DFT results

In experiments on unstrained AlP (F-43m), the smallest direct gap is 3.62 eV.
Q: What does HSE06@PBE give for AlP in F-43m, cubic (in the AlAs lattice)?
A: The calculated smallest direct gap is 3.148 eV.

Measurements on unstrained BaSnO3 (Pm-3m) find a volume of 13.87 Å³/atom (diffraction).
Task: estimate the DFT (PBEsol) result for cubic perovskite BaSnO3 ((110) in-plane biaxial strain of -2.4%).
Answer: volume 13.7 Å³ per atom

Task: estimate the DFT (PBE) result for Cd4SSeTe2 in Pm, monoclinic (remark: without LO-TO splitting).
Answer: top optical phonon 243 cm⁻¹

Task: estimate the DFT (PBEsol) result for GeTi3O8 in R3m, rhombohedral.
Answer: energy of formation -2.71 eV per atom

Q: What does vdW-DF-cx give for AuGaSeTe in R3m, rhombohedral (+1% (0001) biaxial strain, out-of-plane dimension fixed)?
A: The calculated band gap is 0.00 eV.

Task: estimate the DFT (PBEsol) result for ScTaO4 in P2_1/c, monoclinic (remark: doubtful: it includes the strain energy of another functional's geometry).
Answer: energy of formation -3.36 eV per atom

Task: estimate the rVV10 result for Mo4S3Te5 in Cm, monoclinic.
Answer: energy of formation -0.45 eV per atom

Q: What does PBE+D3(BJ) give for AlB7N8 in Amm2?
A: The energy of formation is -1.11 eV per atom.

Q: What does PET-OMat-S (machine-learned potential) give for Co2Al13Zn in Amm2 (remark: doubtful: it relaxed to a cell whose proportions differ from the given one's by over 8%)?
A: The volume is 15.0 Å³ per atom.

Q: What does PBE+D3(BJ) give for monoclinic InSe in C2/m (+1.5% biaxial strain in the (010) plane)?
A: The lowest optical phonon at the zone centre (negative if imaginary) is 51.61 cm⁻¹.

When ZrO2 (phase not stated) is measured, the band gap is 5.6 eV.
Q: What does HSE06 hybrid DFT give for ZrO2 in P3_121, trigonal?
A: The calculated band gap is 6.09 eV.

Task: estimate the r2SCAN meta-GGA result for InBP2 in R3m, rhombohedral.
Answer: energy of formation 0.07 eV per atom

Q: What does rVV10 give for CdSn5O6 in Cm, monoclinic (uniaxial strain ∥ [100]: -0.75%)?
A: The calculated smallest direct gap is 1.247 eV.

Q: What does PET-OMat-S (machine-learned potential) give for MnFe6Pt2Pd in P4mm, tetragonal?
A: The shear modulus (Hill average) is 68.32 GPa, the Young's modulus (Hill average) is 181.1 GPa, the elastic constant C11 is 267.9 GPa, the elastic constant C12 is 101.8 GPa, the elastic constant C13 is 151.0 GPa and the elastic constant C33 is 213.0 GPa.

Task: estimate the DFT (PBEsol) result for TiNbSi4 in Amm2, orthorhombic (uniaxial strain ∥ [001]: +1.5%).
Answer: lattice constant a 3.567 Å, lattice constant b 3.513 Å, lattice constant c 13.78 Å, density 4.868 g/cm³, mean distance to the nearest neighbour 2.500 Å and shortest distance from Ti to its first shell of neighbours 2.565 Å

Experiment gives AgGaTe2 (I-42d) a formation enthalpy of -140.2 kJ/mol.
Task: estimate the RPBE result for AgGaTe2 in R-3m, rhombohedral (remark: doubtful: it includes the strain energy of another functional's geometry).
Answer: energy of formation -0.06 eV per atom

As measured, unstrained NbN (Fm-3m) has a band gap of 0 eV (a metal, no gap).
Q: What does DFT (PBEsol) give for cubic NbN (in the ZrN lattice)?
A: The calculated band gap is 0.00 eV.

Q: What does PBE+U give for MgCoO2 in Pmn2_1, orthorhombic ((010) in-plane biaxial strain of +2%)?
A: The largest spin moment on one atom is 2.666 μB.

As measured, unstrained TiO2 (anatase, I41/amd) has an electron mass of 1 m_e (single crystal).
Q: What does r2SCAN meta-GGA give for rutile TiO2 in P42/mnm (-2% biaxial strain in the (001) plane)?
A: The mean electron mass is 0.88 electron masses.

Task: estimate the DFT (PBE) result for PtCd2 in Fm-3m, cubic.
Answer: elastic constant C44 15.47 GPa

Task: estimate the DFT-LDA result for CdMnS2 in Cm (+1.2% uniaxial strain along [100]).
Answer: net moment 0.00 μB per atom

Task: estimate the SevenNet-l3i5 (machine-learned potential) result for MgZnSn2O6 in R3.
Answer: elastic constant C44 41.70 GPa, Poisson's ratio (Hill average) 0.324, longitudinal speed of sound in a polycrystal 6.037 km/s, transverse speed of sound in a polycrystal 3.083 km/s and elastic Debye temperature 451.3 K

Q: What does DFT-LDA give for PbTiBr6 in P312, trigonal?
A: The energy of formation is -1.37 eV per atom.

Task: estimate the PBE0 result for Cs2PbSnBr6 in P4/mmm, tetragonal (+2.4% (110) biaxial strain, out-of-plane dimension fixed).
Answer: calculated band gap 2.64 eV

Q: What does RPBE give for a sheet of MoS2?
A: The electron affinity is 4.30 eV.

Q: What does HSE06 hybrid DFT give for Pb3In2O6 in I4/mmm, tetragonal?
A: The calculated smallest direct gap is 2.209 eV.

Task: estimate the DFT (PBEsol) result for Ti4AgCu3 in Amm2, orthorhombic ((001) in-plane biaxial strain of +2%).
Answer: volume 14.7 Å³ per atom

Task: estimate the DFT (PBE) result for Pb2HfSnO6 in P4/mmm, tetragonal.
Answer: mean electron mass 0.31 electron masses

In the lab, ZnTe (P63mc) shows a volume of 27.59 Å³/atom (diffraction).
Q: What does DFT (PBEsol) give for wurtzite ZnTe in P6_3mc, hexagonal?
A: The volume is 28.0 Å³ per atom.

Q: What does DFT (PBE) give for NiAu in P4/mmm (no spin)?
A: The volume is 14.3 Å³ per atom.

In experiments on Sc2H3P3O9 (P63/m), the volume is 13.52 Å³/atom (293 K, diffraction).
Q: What does r2SCAN+rVV10 give for Sc2H3P3O9 in P6_3/m, hexagonal?
A: The volume is 13.1 Å³ per atom.

Q: What does DFT (PBEsol) give for Ag6GeCrS8 in Pm, monoclinic ((010) in-plane biaxial strain of +1%)?
A: The longest distance from S to its first shell of neighbours is 2.504 Å and the strain normal to the (010) plane is -1.430 %.